PET-MAD-S 1.6 (machine-learned potential) gives Hg<sub>3</sub>In<sub>3</sub>As<sub>2</sub>PSe<sub>3</sub> (Cm, monoclinic) (+3% biaxial strain parallel to (010)) (remark: without LO-TO splitting) a highest phonon wavenumber at q = 0 (without LO–TO splitting) of 301 cm⁻¹.
GGA-PBEsol gives SrCuSeF (P4/nmm, tetragonal) (same cell size and shape as SrCuSF) (remark: without LO-TO splitting) a highest phonon wavenumber at q = 0 (without LO–TO splitting) of 340 cm⁻¹.
HISS predicts that VInO2 (R-3m) (remark: without LO-TO splitting) has a highest phonon wavenumber at q = 0 (without LO–TO splitting) of 653 cm⁻¹.
PET-OMat-S (machine-learned potential) gives ordered Si<sub>0.3</sub>Ge<sub>0.7</sub> (R3m, rhombohedral) (+2% equibiaxial strain in (0001), other strain components zero) (remark: without LO-TO splitting) a highest phonon wavenumber at q = 0 (without LO–TO splitting) of 429 cm⁻¹.
PET-OMAD-S (machine-learned potential) predicts that RbSnH (Ama2) (remark: without LO-TO splitting) has a highest phonon wavenumber at q = 0 (without LO–TO splitting) of 1470 cm⁻¹.
HSE predicts that Zr<sub>2</sub>GeC (R3m, rhombohedral) (same cell size and shape as Ti<sub>2</sub>GeC) (remark: without LO-TO splitting) has a highest phonon wavenumber at q = 0 (without LO–TO splitting) of 726 cm⁻¹.
r²SCAN predicts that Co<sub>2</sub>NbSi<sub>2</sub> (I4/mmm, tetragonal) (+1.6% biaxial strain parallel to (100)) (remark: without LO-TO splitting) has a highest phonon wavenumber at q = 0 (without LO–TO splitting) of 533 cm⁻¹.
GGA-PBEsol gives Mn<sub>3</sub>Sn (Fm-3m, cubic) (remark: not the ground state; without LO-TO splitting) a highest phonon wavenumber at q = 0 (without LO–TO splitting) of 258 cm⁻¹.
HSE predicts that Mg6AgSn (P4/mmm) (remark: without LO-TO splitting) has a highest phonon wavenumber at q = 0 (without LO–TO splitting) of 264 cm⁻¹.
GGA-PBEsol gives CaZn3Al (I4mm) (remark: without LO-TO splitting) a highest phonon wavenumber at q = 0 (without LO–TO splitting) of 306 cm⁻¹.
PET-MAD-S 1.6 (machine-learned potential) gives ordered InP<sub>0.25</sub>As<sub>0.25</sub>Sb<sub>0.5</sub> (Amm2, orthorhombic) (remark: without LO-TO splitting) a highest phonon wavenumber at q = 0 (without LO–TO splitting) of 277 cm⁻¹.
PBEsol+SOC gives Rb<sub>2</sub>PoCl<sub>6</sub> (Fm-3m, cubic) (remark: without LO-TO splitting) a highest phonon wavenumber at q = 0 (without LO–TO splitting) of 280 cm⁻¹.
GGA-PBEsol predicts that SrIn2Ag3 (P6/mmm) (remark: without LO-TO splitting) has a highest phonon wavenumber at q = 0 (without LO–TO splitting) of 178 cm⁻¹.
GGA-PBEsol gives W2Al (I4/mcm) (remark: without LO-TO splitting) a highest phonon wavenumber at q = 0 (without LO–TO splitting) of 545 cm⁻¹.
r²SCAN gives CsSnFBr<sub>2</sub> (P2<sub>1</sub>/m, monoclinic) (remark: without LO-TO splitting) a highest phonon wavenumber at q = 0 (without LO–TO splitting) of 448 cm⁻¹.
CHGNet 0.3.0 (machine-learned potential) gives Ca<sub>2</sub>Pt<sub>5</sub>AuAl<sub>4</sub> (Cmmm, orthorhombic) (remark: without LO-TO splitting) a highest phonon wavenumber at q = 0 (without LO–TO splitting) of 331 cm⁻¹.
Measurements on unstrained PbSe (NaCl type, Fm-3m) find a zone-centre TO phonon of 44 cm⁻¹ (77 K). GFN1-xTB (tight binding) predicts that rock salt PbSe (-2.4% biaxial strain parallel to (110)) (remark: without LO-TO splitting) has a highest phonon wavenumber at q = 0 (without LO–TO splitting) of 46 cm⁻¹.
r²SCAN gives HfPt<sub>2</sub>Au (I4/mmm, tetragonal) (remark: without LO-TO splitting) a highest phonon wavenumber at q = 0 (without LO–TO splitting) of 147 cm⁻¹.
DFT-LDA gives V<sub>3</sub>Te<sub>2</sub> (I4/mmm, tetragonal) (remark: without LO-TO splitting) a highest phonon wavenumber at q = 0 (without LO–TO splitting) of 341 cm⁻¹.
r²SCAN predicts that CaCd<sub>2</sub>ZnTe<sub>4</sub> (I-4, tetragonal) (remark: without LO-TO splitting) has a highest phonon wavenumber at q = 0 (without LO–TO splitting) of 205 cm⁻¹.
GGA-PBEsol gives LaPdMnGe<sub>2</sub> (I-4m2, tetragonal) (remark: without LO-TO splitting) a highest phonon wavenumber at q = 0 (without LO–TO splitting) of 233 cm⁻¹.
r²SCAN gives BaTa<sub>2</sub>As<sub>2</sub>O<sub>11</sub> (R-3m, rhombohedral) (-1.2% biaxial strain parallel to (11-20)) (remark: without LO-TO splitting) a highest phonon wavenumber at q = 0 (without LO–TO splitting) of 1077 cm⁻¹.
GGA-PBEsol predicts that MgHg4Se4Te (I-4m2) (remark: without LO-TO splitting) has a highest phonon wavenumber at q = 0 (without LO–TO splitting) of 272 cm⁻¹.
PET-OMat-S (machine-learned potential) predicts that CoAu<sub>2</sub>CuSn<sub>2</sub> (Immm, orthorhombic) (+0.75% axial strain in the [100] direction) (remark: not the ground state; without LO-TO splitting) has a highest phonon wavenumber at q = 0 (without LO–TO splitting) of 183 cm⁻¹.
Measurements on unstrained GaN (P63mc) find a highest zone-centre phonon of 692 cm⁻¹ (300 K, inelastic x-ray scattering). HSE gives wurtzite GaN (P6<sub>3</sub>mc, hexagonal) (+3% equibiaxial strain in (10-10), other strain components zero) (remark: without LO-TO splitting) a highest phonon wavenumber at q = 0 (without LO–TO splitting) of 649 cm⁻¹.
GGA-PBEsol predicts that TiMo4 (R-3m) (remark: without LO-TO splitting) has a highest phonon wavenumber at q = 0 (without LO–TO splitting) of 284 cm⁻¹.
PET-OMAD-S (machine-learned potential) predicts that ScZrW<sub>4</sub> (F-43m, cubic) (-2.25% equibiaxial strain in (111), other strain components zero) (remark: without LO-TO splitting) has a highest phonon wavenumber at q = 0 (without LO–TO splitting) of 290 cm⁻¹.
PET-OMat-S (machine-learned potential) predicts that TiIrCoGe (I-4m2) (remark: without LO-TO splitting) has a highest phonon wavenumber at q = 0 (without LO–TO splitting) of 274 cm⁻¹.
PET-OMat-S (machine-learned potential) predicts that Ba<sub>2</sub>FeO<sub>2</sub>F<sub>2</sub> (I4/mmm, tetragonal) (remark: without LO-TO splitting) has a highest phonon wavenumber at q = 0 (without LO–TO splitting) of 388 cm⁻¹.
GGA-PBEsol predicts that MgZn2In2Se6 (P1) (+1% biaxial strain in the (100) plane) (remark: without LO-TO splitting) has a highest phonon wavenumber at q = 0 (without LO–TO splitting) of 308 cm⁻¹.
GGA-PBEsol gives BaTiF6 (R-3m) (+2.4% uniaxial strain along [11-20]) (remark: without LO-TO splitting) a highest phonon wavenumber at q = 0 (without LO–TO splitting) of 602 cm⁻¹.
rVV10 gives ZrAuBr<sub>6</sub> (P-1, triclinic) (remark: without LO-TO splitting) a highest phonon wavenumber at q = 0 (without LO–TO splitting) of 228 cm⁻¹.